First-principles data

- Sc3Cu4Si4 (Immm, orthorhombic), temperature: 1200: PET-MAD, by classical dynamics mean linear thermal expansion from 300 K to 1200 K in dynamics under a universal potential 15.5 10⁻⁶/K
- Ca2Sb2S5 (P2_1/c, monoclinic): r²SCAN+rVV10 volume 25.1 Å³/atom; vs measured: volume = 25.33 Å³/atom (diffraction)